ordered In₀.₅Ga₀.₂₅Al₀.₂₅Sb (112̄0) (R3m) (6.8 Å thick) was studied in DFT-PBE, where its E_surf equals 0.41 J/m2. Within rVV10, GeSb₂Se₂Te₂ (Cm) is found to have a unit cell dimension a of 7.324 Å, a unit-cell parameter b of 4.228 Å, a unit-cell parameter c of 13.74 Å, a calculated density of 5.783 g cm⁻³, an average nearest-neighbor distance of 2.912 Å and an average nearest-neighbor distance around Ge (CN = 3) of 2.850 Å. Within DFT-PBEsol, the (100) surface of Pd2GeSi (Pmn21) (6.9 Å film) is found to have an average nearest-neighbor distance of 2.409 Å, a film thickness (nucleus to nucleus) of 5.203 Å and a shortest interatomic contact of 2.348 Å. Within PBE+D3(BJ), an I-for-Se substitution (site 1 of 3) in ordered WSe₁.₅Te₀.₅ (P3̄m1) (1 out of 18) is found to have a unit cell dimension a of 3.339 Å, a unit-cell parameter c of 26.24 Å, an average of the 3 shortest interatomic distances from the doping site of 2.807 Å and a change in cell volume per atom of 1.032 %. Within PET-OMat-S (machine-learned potential), Ti₂CSi (Pmc2₁) is found to have a min. optical phonon freq. at Γ (imag. as negative) of 60.30 cm^-1. Within HSE06@PBE, an isolated sheet of BiSb₅Se₃Te₆ (Cm) (1L) is found to have a calculated Eg^dir of 1.291 eV. The (110) face of NiO (nickel oxide) (Fm3̄m) (7.2 Å thick) was studied in optB86b-vdW (remark: doubtful), where its E_vac − EF equals 5.08 eV. Experimentally, NiO (NaCl type, Fm-3m) has a work function of 5.55 eV. Within DFT (LDA), a neutral Mg vacancy in Mg2Cd3O5 (C2/m) (30-atom cell, from the pure elements) (remark: doubtful: it includes the strain energy of another functional's geometry) is found to have a formation energy E_f of 7.31 eV. Ta₃Hf₅Si₈ (tantalum hafnium silicide) (Pmm2) was studied in DFT-r2SCAN, where its calculated band gap equals 0.00 eV. Within DFT (LDA), an isolated sheet of BiI3-type FeCl₃ (1L) (remark: not the ground state) is found to have a maximum local spin moment of 3.679 μ_B. The (101̄0) face of Au-Zn-Ga compound AuZnGa (P6̄2m) (18.8 Å thick) was studied in DFT-r2SCAN, where its density of states N(E) averaged over approximately EF ± 0.2 eV equals 0.330 states/eV per atom. A sheet of Mo2SeTe3 (P21/m) (2 layers) was studied in HSEsol, where its calculated Eg^dir equals 1.547 eV. Within DFT-PBE, α-cristobalite-like CO₂ (100) (6.0 Å thick) is found to have an E_surf of -0.90 J/m2. Within DFT-PBE, the (010) surface of Fe2SbAsS2 (Pc) (11.6 Å film) (remark: doubtful) is found to have a calculated band gap of 0.20 eV. ordered Mg₀.₅Zn₀.₂₅Cd₀.₂₅Cl₂ (P1̄) was studied in MACE-MPA-0+D3(BJ) (machine-learned potential), where its E_f equals -1.68 eV per atom. The (010) surface of Zn2SSe (Cm) (5.8 Å film) was studied in DFT (LDA) (remark: doubtful: it includes the strain energy of another functional's geometry), where its E_surf equals 0.64 J/m2. GeO₂ (100) (P4₃2₁2) (5.0 Å thick) was studied in DFT-HSE06, where its calculated Eg^dir equals 5.377 eV. Experimentally, bulk GeO2 (rutile, P42/mnm) has a band gap of 4.68 eV (10 K, optical absorption). Within DFT-r2SCAN, a neutral Al-site vacancy (next to 8 Al and 4 Ta) in Ta-Ag-Al compound Ta₂AgAl₅ (P4/mmm) (32-atom supercell) is found to have a density of states N(E) averaged over approximately EF ± 0.4 eV of 0.664 states/eV per atom. A neutral O-site vacancy (4-fold site) in ordered In₀.₅Al₁.₅O₃ (R3) (40-atom supercell, elemental reference states) was studied in DFT-PBEsol, where its formation energy E_f equals 4.75 eV. Neutral antisite Sb on the Bi sublattice (next to 4 Se and 2 Te) in a sheet of Bi₂InSbTe₃Se₃ (20-atom supercell) was studied in PBE+D3, where its E_vac − E_CBM equals 4.73 eV. the La-Pt-Pd compound La₂Pt₃Pd₃ (P4̄m2) was studied in DFT (LDA), where its unit cell dimension a equals 4.140 Å and its unit-cell parameter c equals 8.231 Å. Within PET-MAD-S 1.6 (machine-learned potential), Ga₅AlSbP₅ (Cm) is found to have an E_f of -0.46 eV per atom. Within DFT-PBE, a neutral Zr-site vacancy in ordered Hf₀.₅Zr₀.₅O₂ (P4̄m2) (24-atom supercell, elemental reference states) (remark: doubtful: it includes the strain energy of another functional's geometry) is found to have a formation energy E_f of 15.69 eV. zinc-blende MgO (110) (8.0 Å thick) was studied in DFT (LDA), where its E_surf equals 1.60 J/m2. Experiment gives MgO (Fm-3m) a mean surface energy of 1.15 J/m² (surface enthalpy, heat of solution).